First-principles data

compound	space group	system	measured	functional	average volume per atom [Å³ per atom]
Cu7Ni	Fm-3m	under biaxial strain of -1.6% in the (001) plane	-	PET-OMat-S (machine-learned potential)	11.5
AuCu2	Fm-3m	-	-	GGA-PBEsol	16.3
thortveitite-type Mg2As2O7	-	under biaxial strain of -1.5% in the (010) plane	unstrained Mg2As2O7 (C2/m): volume 11.77 Å³/atom (diffraction)	PET-OMat-S (machine-learned potential)	12.1
Y2CaSe4	Fd-3m	-	-	MACE-MPA-0 (machine-learned potential)	31.4
MgZnAsCl	P3m1	at 1.5 GPa	-	GGA-PBEsol	22.6
Zn2SeTe	Amm2	-	-	GGA-PBE	23.6
osbornite (TiN)	-	-	volume 9.51 Å³/atom (diffraction)	rev-vdW-DF2	9.5
W12Pt2AgAl	P2/m	-	-	GGA-PBE	16.0